ferroelectric LiTaO3 (space group R3c), (11-20) surface, 10.3 Å film
functional: r²SCAN+D3(BJ)
theoretical lowest direct band-gap energy E_dir: 4.018 eV
measured: bulk LiTaO3 (R3c): smallest direct gap = 4.9 eV (298 K)

ordered CdS₀.₅Te₀.₅(112̄0) (space group R3m), 8.9 Å thick
functional: PBE0@PBE
theoretical lowest direct band-gap energy E_dir: 2.754 eV

Ag1 Br2 K1(101̄0) (space group P3̄m1), 11.0 Å thick
functional: HSE06@PBE
theoretical lowest direct band-gap energy E_dir: 3.507 eV

BiSb3Te6 (space group Pm), sheet, 2 layers
functional: HSEsol
theoretical lowest direct band-gap energy E_dir: 0.657 eV
measured: bulk BiSb3Te6 (alloy, R-3m): band gap = 0.17 eV (FTIR absorption edge)